With SevenNet-0 (machine-learned potential), we obtain for GeTi2O6 (C222) (remark: without LO-TO splitting) a highest-frequency Γ mode without LO–TO splitting of 971 1/cm.

Calculations on chalcopyrite AgGaSe2 with CHGNet 0.3.0 (machine-learned potential) (remark: without LO-TO splitting) yield a highest-frequency Γ mode without LO–TO splitting of 166 1/cm. Experiment gives it a highest zone-centre phonon of 254.8 cm⁻¹ (Raman scattering).

Calculations on ZnMn3Te4 (P-3m1) with PET-OMat-S (machine-learned potential) (remark: without LO-TO splitting) yield a highest-frequency Γ mode without LO–TO splitting of 152 1/cm.

Calculations on ordered Mg0.5Zn0.5O (Cm, #8) (at 3 GPa) with rigid-ion Morse (force field) (remark: without LO-TO splitting) yield a highest-frequency Γ mode without LO–TO splitting of 662 1/cm.

Calculations on Ce1 O2 (P42/mnm, #136) with r²SCAN (remark: without LO-TO splitting) yield a highest-frequency Γ mode without LO–TO splitting of 648 1/cm. Experimentally, Ce1 O2 (fluorite, Fm-3m) has a highest zone-centre phonon of 465 cm⁻¹.

Calculations on a 2D sheet of I2 Sb1 with MACE-MPA-0 (machine-learned potential) (remark: without LO-TO splitting) yield a highest-frequency Γ mode without LO–TO splitting of 109 1/cm.

With MACE-MPA-0 (machine-learned potential), we obtain for In8 O8 S1 Te3 (P4/mmm, #123) (remark: without LO-TO splitting) a highest-frequency Γ mode without LO–TO splitting of 543 1/cm.

With PBE, we obtain for vacancy-ordered double perovskite Cs2SnCl6 (-1% biaxial strain in the (110) plane) (remark: without LO-TO splitting) a highest-frequency Γ mode without LO–TO splitting of 281 1/cm. In the lab, unstrained Cs2SnCl6 (vacancy-ordered double perovskite, Fm-3m) shows a highest zone-centre phonon of 308 cm⁻¹ (powder, Raman spectroscopy).

With PBE, we obtain for N4 Nb1 Ti3 (Pm-3m, #221) (remark: without LO-TO splitting) a highest-frequency Γ mode without LO–TO splitting of 550 1/cm.

Calculations on As2 Ga1 In3 P2 (Pmm2, #25) with PET-OMAD-S (machine-learned potential) (remark: without LO-TO splitting) yield a highest-frequency Γ mode without LO–TO splitting of 325 1/cm.

With LDA, we obtain for GeAs2STe3 (R3m) (remark: without LO-TO splitting) a highest-frequency Γ mode without LO–TO splitting of 234 1/cm.

Calculations on As1 Ga2 In2 N3 (Pmm2, #25) with PET-MAD-S 1.6 (machine-learned potential) (remark: without LO-TO splitting) yield a highest-frequency Γ mode without LO–TO splitting of 548 1/cm.

Calculations on ordered Hf0.25Ti0.75O2 (Immm, #71) with PBE (remark: without LO-TO splitting) yield a highest-frequency Γ mode without LO–TO splitting of 774 1/cm.

Calculations on MoSn2 (I4/mmm) with r²SCAN (remark: without LO-TO splitting) yield a highest-frequency Γ mode without LO–TO splitting of 219 1/cm.

With PET-OMAD-S (machine-learned potential), we obtain for Ge-II (remark: without LO-TO splitting) a highest-frequency Γ mode without LO–TO splitting of 172 1/cm. When Ge (diamond, Fd-3m) is measured, the highest zone-centre phonon is 300.6 cm⁻¹ (Raman).

With PBEsol, we obtain for Na3Bi (Fm-3m) (remark: without LO-TO splitting) a highest-frequency Γ mode without LO–TO splitting of 155 1/cm.

Calculations on Al2 C1 Hf4 N1 (P-3m1, #164) with PET-OMat-S (machine-learned potential) (remark: without LO-TO splitting) yield a highest-frequency Γ mode without LO–TO splitting of 612 1/cm.

With PBEsol, we obtain for B2 RuAl (Pm-3m, #221) (-2.4% biaxial strain in the (001) plane) (remark: without LO-TO splitting) a highest-frequency Γ mode without LO–TO splitting of 345 1/cm.

With PBEsol, we obtain for PtIn2 (Fm-3m) (+2% biaxial strain in the (001) plane, other dimensions held) (remark: without LO-TO splitting) a highest-frequency Γ mode without LO–TO splitting of 132 1/cm.

Calculations on HP3-SiS2 (on the lattice of GeS2) with PBEsol (remark: without LO-TO splitting) yield a highest-frequency Γ mode without LO–TO splitting of 520 1/cm. In the lab, unstrained SiS2 (bulk chain structure of edge-sharing tetrahedra, Ibam) shows a highest zone-centre phonon of 630 cm⁻¹ (Raman).

With PBE+D3(BJ), we obtain for HfSnSSe3 (P3m1) (at 3 GPa) (remark: without LO-TO splitting) a highest-frequency Γ mode without LO–TO splitting of 332 1/cm.

Calculations on Al4P2AsSb (P-42m) (-2.4% uniaxial strain along [110]) with GFN1-xTB (tight binding) (remark: without LO-TO splitting) yield a highest-frequency Γ mode without LO–TO splitting of 404 1/cm.

With PET-OMat-S (machine-learned potential), we obtain for ordered Sc0.5In0.5N (R-3m, #166) (remark: without LO-TO splitting) a highest-frequency Γ mode without LO–TO splitting of 545 1/cm.

Calculations on Al3 Ba3 La1 O12 Ta1 (Amm2, #38) with MACE-MPA-0 (machine-learned potential) (remark: without LO-TO splitting) yield a highest-frequency Γ mode without LO–TO splitting of 735 1/cm.